{"formula": "SnGe2Te3", "sg": "P-3m1", "case": "+4.5% uniaxial strain along [11-20]", "xc": "HSE06", "calculated energy gap [eV]": 0.00}
{"formula": "W2Mo3N5", "sg": "P-6m2", "case": "(0001)-plane biaxial strain: -0.8%", "xc": "PBEsol", "unit-cell parameter a [Å]": 2.823, "lattice parameter c [Å]": 14.34, "D_calc [g/cm3]": 12.17, "average nearest-neighbor distance [Å]": 2.157, "minimum distance from N to its nearest neighbors [Å]": 2.144, "maximum distance from N to its first-shell neighbors [Å]": 2.204}
{"formula": "CaFCl", "sg": "F-43m", "xc": "LDA", "calculated Eg^dir [eV]": 6.026}
{"formula": "TiRuP", "sg": "P-62m", "xc": "r2SCAN", "DOS within ~0.2 eV of EF [states/eV per atom]": 0.695}
{"formula": "AuScF4", "sg": "R-3m", "xc": "PBE", "formation energy [eV atom⁻¹]": -2.57}
{"formula": "MgZnSiGeO6", "sg": "R3", "case": "under uniaxial strain of +1% in the [0001] direction", "xc": "PBE", "strain energy [meV/atom]": 0.744, "uniaxial tensile stress (negative in compression) [GPa]": 2.547}
{"formula": "Y2WO6", "sg": "Cmce", "case": "lattice fixed to that of Bi2WO6", "xc": "r2SCAN", "remark": "doubtful", "direction-averaged hole mass mh (harmonic mean) [mₑ]": 1.768}
{"formula": "antiperovskite Mn3GaC", "sg": "Pm-3m", "case": "lattice fixed to that of Mn3AlC", "xc": "LDA", "DOS within ~0.2 eV of EF [states/eV per atom]": 0.783, "spin polarisation near the Fermi level [%]": -39.56, "largest local magnetic moment (spin contribution) [μ_B]": 1.472, "measured": "unstrained Mn3GaC (Pm-3m): ordered moment = 1.54 μB (powder, for Mn, 150 K, neutron diffraction)"}
{"formula": "hexagonal WC", "sg": "P-6m2", "case": "-1% biaxial strain in the (0001) plane", "xc": "PBE", "perpendicular strain ε⊥ along the (0001) normal [%]": 0.373}
{"formula": "PVC2", "sg": "P6_3mc", "xc": "PET-OMAD-S (machine-learned potential)", "remark": "doubtful: it includes the strain energy of another functional's geometry", "formation energy [eV atom⁻¹]": 0.27}
{"formula": "LiRuCd2", "sg": "Fm-3m", "case": "lattice fixed to that of LiRuIn2", "xc": "PBE", "avg. Fermi velocity vF [10⁵ m/s]": 4.249, "GH [GPa]": 30.69, "aggregate Young's modulus Y (VRH) [GPa]": 81.81, "elastic modulus C11 [GPa]": 97.76, "elastic modulus C12 [GPa]": 73.40, "elastic modulus C44 [GPa]": 55.93}
{"formula": "W3Hf4MoSi8", "sg": "Pm", "xc": "MACE-MPA-0 (machine-learned potential)", "remark": "doubtful: it relaxed to a cell whose proportions differ from the given one's by over 8%", "min. optical phonon freq. at Γ (imag. as negative) [cm⁻¹]": 66.54}
{"formula": "Na2TiF6", "sg": "P-3m1", "xc": "GW (G0W0@PBE)", "calculated energy gap [eV]": 8.83}
{"formula": "Ge2SiN4", "sg": "P21/m", "case": "+2% uniaxial strain along [001]", "xc": "PET-MAD-S 1.6 (machine-learned potential)", "strain energy [meV/atom]": 3.682, "uniaxial tensile stress (negative in compression) [GPa]": 5.109}
{"formula": "KLaSn2O6", "sg": "P4/mmm", "xc": "PBE+U", "remark": "doubtful", "direction-averaged hole mass mh (harmonic mean) [mₑ]": 1.957}
{"formula": "Hf2Ti3N5", "sg": "R-3m", "xc": "PBEsol", "mean atomic volume [A^3/atom]": 10.2}